First-principles data

## In4P2AsSb (P3m1), -2% biaxial strain in the (0001) plane
WC results
volume per atom: 27 Å³/atom

## Zn2AuCaSi (I4mm, No. 107)
HSE06 results
volume per atom: 19 Å³/atom

## W3HfB4 (Pmm2, No. 25)
GAM results
volume per atom: 11 Å³/atom

## CaSr3K2Rb2P4 (Fmm2, No. 42)
r2SCAN results
volume per atom: 36 Å³/atom

## AgTiHf (P4/nmm, No. 129)
PBEsol results
volume per atom: 18 Å³/atom

## Sn2TiSe6 (C2/m, No. 12)
optB86b-vdW results
volume per atom: 25 Å³/atom

## rocksalt SnAs (Fm-3m, No. 225), at 3 GPa
PET-OMAD-S (machine-learned potential) results
volume per atom: 22 Å³/atom

## BeAg2GeSe4 (I-4)
HSE06 results
volume per atom: 23 Å³/atom

## CuC2N3 (Cmcm, No. 63), -1% biaxial strain in the (010) plane
rVV10 results
remark: doubtful: it relaxed to a cell whose proportions differ from the given one's by over 8%
volume per atom: 13 Å³/atom

## SnGe (P-6m2, No. 187)
optPBE-vdW results
volume per atom: 30 Å³/atom

## Al4In4NAs7 (R3m, No. 160)
HSE06 results
volume per atom: 24 Å³/atom

## V4B2SnGe (P-6m2, No. 187)
HSEsol results
volume per atom: 13 Å³/atom

## Al3Ga2BiAs6 (P3m1, No. 156)
HISS results
volume per atom: 24 Å³/atom

## Nb2CdMgS7 (C2, No. 5)
HSE06 results
volume per atom: 25 Å³/atom

## Zn2PdHf (F-43m, No. 216)
HSE06 results
volume per atom: 16 Å³/atom

## HfCu2MgTe4 (I-42m, No. 121)
PET-MAD-S 1.6 (machine-learned potential) results
volume per atom: 30 Å³/atom

## Rb4AgH5 (R-3m)
HSE06 results
volume per atom: 22 Å³/atom

## Ga2PSb (R3m), -2.4% uniaxial strain along [0001]
PET-MAD-S 1.6 (machine-learned potential) results
volume per atom: 24 Å³/atom

## Hg2Ge2Sb3As (C2, No. 5)
HSE06 results
volume per atom: 30 Å³/atom

## CdSr2I6 (P-31m, No. 162), at 4.5 GPa
rVV10 results
volume per atom: 36 Å³/atom

## Pt4S3Se5 (P3m1, No. 156), +3% biaxial strain in the (0001) plane
HSE06+D3(BJ) results
volume per atom: 18 Å³/atom

## ZrAuAsO5 (C2/c, No. 15)
AM05 results
volume per atom: 15 Å³/atom

## GaInAlBSbAs3 (Pm, No. 6)
r2SCAN results
volume per atom: 23 Å³/atom

## Mo3S3Se2Te (P3m1, No. 156)
vdW-DF3-opt2 results
volume per atom: 20 Å³/atom

## NbRbO3 (R3m, No. 160)
PBEsol results
volume per atom: 13 Å³/atom
measured: NbRbO3 (P-1): volume 17.24 Å³/atom (diffraction)

## Pt3TiS6Se2 (P3m1, No. 156)
rVV10 results
volume per atom: 20 Å³/atom

## AlLaCaSi (Amm2, No. 38)
PBEsol results
volume per atom: 26 Å³/atom

## Hf2ZrN4 (C2/m)
PBEsol results
volume per atom: 13 Å³/atom

## ZnO (R3m, No. 160), +1.5% uniaxial strain along [0001]
r2SCAN results
volume per atom: 12 Å³/atom
measured: unstrained ZnO (P63mc): volume 11.90 Å³/atom (298 K, diffraction)

## SnHf3O8 (I-42m, No. 121), +2.4% biaxial strain in the (001) plane
PBEsol results
volume per atom: 12 Å³/atom

## Mg4SSe2Te (P-4m2, No. 115)
PET-OMat-S (machine-learned potential) results
volume per atom: 28 Å³/atom

## MnMo2Fe (F-43m, No. 216)
PBEsol results
volume per atom: 13 Å³/atom